First-principles data

B2NP in P-4m2, -1.2% biaxial strain in the (110) plane by PET-OMat-S (machine-learned potential) -> volume 8.5 Å³ per atom
La3FeSb in P4mm by PET-OMat-S (machine-learned potential) -> volume 29.0 Å³ per atom
Ti2Ru5Ir in Amm2 by PET-MAD-S 1.6 (machine-learned potential) -> volume 14.2 Å³ per atom
ScCuSi in P6_3/mmc, (0001) in-plane biaxial strain of -0.8% by DFT (r2SCAN) -> volume 15.8 Å³ per atom
TiSiC2 in P-4m2, ε_[001] = +2%, uniaxial by DFT (PBEsol) -> volume 11.7 Å³ per atom
SbNS2F6 in C2/m, at a pressure of 2 GPa by r2SCAN+D3(BJ) -> volume 14.9 Å³ per atom
Li2RhSb in F-43m by rev-vdW-DF2 -> volume 15.9 Å³ per atom
La4Ti3O12 in R-3, (11-20) in-plane biaxial strain of +2.4% by DFT (PBEsol) -> volume 12.4 Å³ per atom [experiment: unstrained La4Ti3O12 (R-3): volume 12.33 Å³/atom (diffraction)]
TiNbSi in P4/nmm by hybrid DFT (HSE06) -> volume 16.3 Å³ per atom
Fe3Ni4Ge in P4/mmm, at a pressure of 8 GPa by hybrid DFT (HSE06) (remark: doubtful: the cell isn't fully relaxed) -> volume 11.4 Å³ per atom
Cs4ZnAsP in R3m by r2SCANh -> volume 44.5 Å³ per atom
MgNb2Rh3 in P4/mmm by HISS -> volume 15.1 Å³ per atom
RhCu2In in P4/mmm, ε_[001] = +2.4%, uniaxial by DFT (r2SCAN) -> volume 14.3 Å³ per atom
CaCu2S2 in P-3m1 by hybrid DFT (HSE06) -> volume 17.5 Å³ per atom
Ag2CdSiS2Te2 in Fmm2 by PET-OMAD-S (machine-learned potential) -> volume 25.8 Å³ per atom
defect zinc-blende Si3P4 by DFT-LDA -> volume 17.8 Å³ per atom
SiO2 in P21/c, -0.8% biaxial strain in the (001) plane by non-SCC DFTB (tight binding) -> volume 13.2 Å³ per atom [experiment: unstrained SiO2 (P3221): volume 12.56 Å³/atom (diffraction)]
InAlN2 in R-3m, at a pressure of 10 GPa by r2SCAN-L -> volume 10.0 Å³ per atom
AuNi in Pm-3m by DFT (PBEsol) -> volume 13.6 Å³ per atom
SrAl2C2 in P-3m1, (0001) in-plane biaxial strain of +1.6% by DFT (r2SCAN) -> volume 14.5 Å³ per atom
TiHfWC3 in Imm2 by DFT (PBEsol) -> volume 10.7 Å³ per atom
Ti3Mo2 in R-3m by HISS -> volume 16.1 Å³ per atom
MgCuAl in Imma by AM05 -> volume 15.6 Å³ per atom
PtCoO2 in R-3m, (10-10) in-plane biaxial strain of -1.5% by DFT (r2SCAN) -> volume 10.0 Å³ per atom
B2Al4N5P in P3m1 by hybrid DFT (HSE06) -> volume 10.3 Å³ per atom
Sc4Au3In in R-3m, -1% biaxial strain in the (10-10) plane by DFT (r2SCAN) -> volume 19.9 Å³ per atom
WCuAl2 in I4/mmm by hybrid DFT (HSE06) -> volume 14.3 Å³ per atom
Sn4STe3 in R-3m by r2SCAN0+SOC -> volume 29.9 Å³ per atom
ZrCo2As2 in I4/mmm by DFT (PBEsol) -> volume 14.2 Å³ per atom
AlAsSiS in P3m1 by HSE06+D3 -> volume 22.8 Å³ per atom
Mo2PtRh in Cmmm by DFT (r2SCAN) -> volume 14.8 Å³ per atom
Zr2TaC3 in P-3m1 by hybrid DFT (HSE06) -> volume 12.2 Å³ per atom